BCo6Ti2 [Fm-3m]; MACE-MPA-0 (machine-learned potential); polycrystalline longitudinal sound velocity: 6.111 km s⁻¹; transverse acoustic velocity v_T in polycrystalline form: 3.214 km s⁻¹; elastic Debye temperature θ_D: 480.4 K
D022-type trinickel aluminide; hybrid DFT (HSE06); polycrystalline longitudinal sound velocity: 6.086 km s⁻¹; transverse acoustic velocity v_T in polycrystalline form: 2.977 km s⁻¹; elastic Debye temperature θ_D: 447.7 K; vs experimental value: Ni3Al (Pm-3m): Debye temperature = 462 K (from elastic constants, from measured elastic constants)
AlPtW6 [Pm-3]; DFT (PBEsol); polycrystalline longitudinal sound velocity: 5.280 km s⁻¹; transverse acoustic velocity v_T in polycrystalline form: 2.888 km s⁻¹; elastic Debye temperature θ_D: 385.5 K
Ir7Ta [Fm-3m]; PET-OMat-S (machine-learned potential); polycrystalline longitudinal sound velocity: 5.191 km s⁻¹; transverse acoustic velocity v_T in polycrystalline form: 3.010 km s⁻¹; elastic Debye temperature θ_D: 404.8 K
Mn4MoTi [F-43m]; PET-OMat-S (machine-learned potential); polycrystalline longitudinal sound velocity: 5.965 km s⁻¹; transverse acoustic velocity v_T in polycrystalline form: 2.753 km s⁻¹; elastic Debye temperature θ_D: 397.9 K
Co5Zr [F-43m]; SevenNet-l3i5 (machine-learned potential); polycrystalline longitudinal sound velocity: 5.649 km s⁻¹; transverse acoustic velocity v_T in polycrystalline form: 2.649 km s⁻¹; elastic Debye temperature θ_D: 379.8 K
NiMgAs [F-43m]; PET-OMat-S (machine-learned potential); polycrystalline longitudinal sound velocity: 5.218 km s⁻¹; transverse acoustic velocity v_T in polycrystalline form: 2.806 km s⁻¹; elastic Debye temperature θ_D: 368.9 K
A15 niobium-germanium; PET-OMat-S (machine-learned potential); polycrystalline longitudinal sound velocity: 5.383 km s⁻¹; transverse acoustic velocity v_T in polycrystalline form: 2.727 km s⁻¹; elastic Debye temperature θ_D: 352.0 K; vs experimental value: longitudinal speed of sound = 5.78 km/s (300 K), transverse speed of sound = 2.9 km/s (300 K), Debye temperature = 302 K (calorimetric, crystalline, low-temperature limit)